Simulation summary

demicheleite-(Br) (BiSBr) (Pnma)
functional: PBE+D3(BJ)
calculated minimum direct band gap: 1.982 eV
measured: BiSBr (Pnma): smallest direct gap 2.25 eV (nanostructure, optical absorption)

CrNbCSi (R3m)
functional: DFT-PBEsol
average volume per atom: 12.2 Å^3/atom

InGaAlN3 (P3m1)
functional: DFT-r2SCAN
me*: 0.16 m_0

tetragonal BaAl2HfO6 (P4/mmm)
functional: LAK
me*: 0.62 m_0

TiGaO3 (R3c)
functional: DFT (LDA)
near-Fermi-level density of states (DOS, window half-width ≈ 0.2 eV): 0.545 states/eV per atom
spin polarisation near the Fermi level: 94.48 %
largest on-site spin moment: 0.645 μB

InGaSSe (P-3m1)
functional: PBE+D3(BJ)
average volume per atom: 25.2 Å^3/atom

orthorhombic ordered Ba0.5Sr0.5ZrO3 (Imm2), (010) biaxial strain, ε = -2%
functional: HSE06@PBE
calculated VBM–CBM gap: 5.51 eV

orthorhombic ordered Hf0.6Zr0.4N (Immm)
functional: DFT-PBEsol
unit-cell parameter a: 3.191 angstrom
lattice constant b: 4.517 angstrom
lattice constant c: 16.01 angstrom
ρ: 11.34 g/cm^3
average nearest-neighbor distance ⟨dNN⟩: 2.238 angstrom
shortest center-to-vertex distance in the Hf coordination polyhedron: 2.225 angstrom

trigonal ordered MoS1.75Se0.25 (P3m1), at 4 GPa
functional: GFN1-xTB (tight binding)
remark: doubtful: it relaxed to a cell whose proportions differ from the given one's by over 8%
average volume per atom: 17.1 Å^3/atom

HgZn5Se6 (Pm), +1% biaxial strain in the (001) plane
functional: DFT-PBEsol
average volume per atom: 23.7 Å^3/atom

orthorhombic ordered Hf0.25Ti0.75O2 (C222)
functional: DFT-HSE06
calculated VBM–CBM gap: 3.73 eV

rhombohedral ordered GaP0.25As0.75 (R3m), under biaxial strain of +1% in the (0001) plane, other dimensions fixed
functional: DFT-PBE
ΔE vs. the undeformed cell: 2.072 meV/atom
average in-plane normal stress (+ tensile, − compressive): 1.564 GPa